{"formula": "K2Nb3Tc3Se6", "sg": "P-6", "xc": "r2SCAN", "mean atomic volume [A^3/atom]": 23.7}
{"formula": "RbMnO2", "sg": "I-42d", "xc": "r²SCAN+U", "mean atomic volume [A^3/atom]": 16.9}
{"formula": "Ag5I4Br", "sg": "Immm", "xc": "r²SCAN+rVV10", "mean atomic volume [A^3/atom]": 27.1}
{"formula": "ZrZnGe", "sg": "P4/nmm", "case": "no spin", "xc": "r2SCAN", "mean atomic volume [A^3/atom]": 17.2}
{"formula": "2H-LiNbS2", "xc": "PBE", "mean atomic volume [A^3/atom]": 15.9, "expt.": "volume = 15.49 Å³/atom (diffraction)"}
{"formula": "CeOCl", "sg": "P4/nmm", "xc": "r2SCAN", "mean atomic volume [A^3/atom]": 19.1, "expt.": "volume = 19.08 Å³/atom (diffraction)"}
{"formula": "orthorhombic TlEuI3", "sg": "No. 63", "xc": "r²SCAN+rVV10", "mean atomic volume [A^3/atom]": 41.2}
{"formula": "tetragonal Eu4Bi2O", "sg": "No. 139", "xc": "r²SCAN+rVV10", "mean atomic volume [A^3/atom]": 28.9}